[GGA-PBEsol] YRu3AlSn [P63/mmc], +3.6% biaxial strain in the (0001) plane, other dimensions held: density of electronic states g(E) within roughly 0.4 eV on either side of the Fermi level = 1.183 states/eV per atom, elastic strain energy = 44.45 meV atom⁻¹, mean in-plane normal stress in the tension-positive convention = 10.22 GPa
[DFT-LDA] ordered KIn₀.₅Ga₀.₅Sb [Cm]: atomic volume = 32 Å³ per atom
[BEEF-vdW] La2CdZnP2O2 [P-4m2]: computed E_g (direct) = 1.081 eV
[HSE12] Hf₂TeSe₆ [P-31m]: computed E_g (direct) = 2.339 eV
[r²SCAN] tungsten silicide [Pnma], biaxially strained by -0.8% in the (001) plane: maximum first-shell bond length around silicon = 2.933 Å, strain component in the direction normal to (001) = 0.340 %
[DFT-LDA] FeCoPdNi [P2/m]: total magnetic moment per atom = 1.3 μB per atom [lab value: Fe0.25Co0.25Ni0.25Pd0.25 (alloy, Fm-3m): saturation moment per atom = 1.458 μB (50 K, isothermal magnetization curve)]
[GGA-PBEsol] Ba₂NiZn₃Si₂ [P3m1]: C33 = 67.18 GPa, C44 = 20.68 GPa, VRH Poisson's ratio = 0.304, longitudinal wave velocity of the polycrystalline aggregate = 3.972 km/s, shear sound speed (polycrystalline) = 2.109 km/s, Debye temperature (elastic) = 250.9 K
[rev-vdW-DF2] Hf₂TiS₄Se₂ [P3m1]: atomic volume = 22 Å³ per atom
[GGA-PBEsol] alpha-trilithium antimonide, biaxially strained by +1.2% in the (0001) plane: elastic strain energy = 1.271 meV atom⁻¹, mean in-plane normal stress in the tension-positive convention = 1.050 GPa
[HSE] Pb₅CdSe₃Te₃ [P3m1], at the lattice parameters of Pb₅ZnSe₃Te₃: computed E_g (direct) = 1.046 eV
[GGA-PBEsol] CsNaBi₃ [Fmmm]: density of electronic states g(E) within roughly 0.2 eV on either side of the Fermi level = 0.411 states/eV per atom
[DFT-LDA] C₆H₆O₇ [P2₁2₁2₁], at 0.5 gigapascals (remark: doubtful): CBM effective mass = 5.83 m_0
[HLE16] Na₄BaAs₂ [R-3m], biaxially strained by +2% in the (10-10) plane: computed E_g (direct) = 1.259 eV
[WC] BiInS₃ [R3m] (remark: doubtful: it includes the strain energy of another functional's geometry): E_form = -0.5 eV/atom
[GGA-PBEsol] Ti₂TaAl₃ [Cmmm], ε_[100] = -2.4%, uniaxial: density of electronic states g(E) within roughly 0.2 eV on either side of the Fermi level = 0.689 states/eV per atom, elastic strain energy = 3.001 meV atom⁻¹, uniaxial tensile stress (negative in compression) = -2.006 GPa
[r²SCAN+rVV10] CAsF5N2OSe2 [P21/c]: CBM effective mass = 3.77 m_0
[GGA-PBEsol] V₃C [Pmmn]: atomic volume = 11 Å³ per atom
[LAK] Pd₂AuAgSn₄ [P-3m1]: density of electronic states g(E) within roughly 0.2 eV on either side of the Fermi level = 0.347 states/eV per atom
[r²SCAN+D3(BJ)] C₈H₁₀ClNO [P-1]: atomic volume = 9 Å³ per atom
[HSEsol] BaSrPt₂Ga₃ [Cm]: computed band gap E_g = 0.0 eV
[HSE12s] FeIr₂Zn [R-3m], ferromagnetic alignment: density of electronic states g(E) within roughly 0.4 eV on either side of the Fermi level = 0.361 states/eV per atom, spin polarization around the Fermi energy = -37.17 %, largest on-site spin moment = 3.634 Bohr magnetons
[SevenNet-0 (machine-learned potential)] Y2Ni3 [Cmce]: polycrystalline shear modulus in the Voigt-Reuss-Hill approximation = 25.03 GPa, Hill-averaged Young's modulus = 69.34 GPa, VRH Poisson's ratio = 0.385, longitudinal wave velocity of the polycrystalline aggregate = 4.487 km/s, shear sound speed (polycrystalline) = 1.942 km/s, Debye temperature (elastic) = 250.6 K
[MS0] BeSn2ZnTe4 [C2/m], -2% biaxial strain in the (001) plane: density of electronic states g(E) within roughly 0.2 eV on either side of the Fermi level = 0.285 states/eV per atom
[HSE] Ni₁₂AlSb₃ [P4/mmm]: density of electronic states g(E) within roughly 0.4 eV on either side of the Fermi level = 0.385 states/eV per atom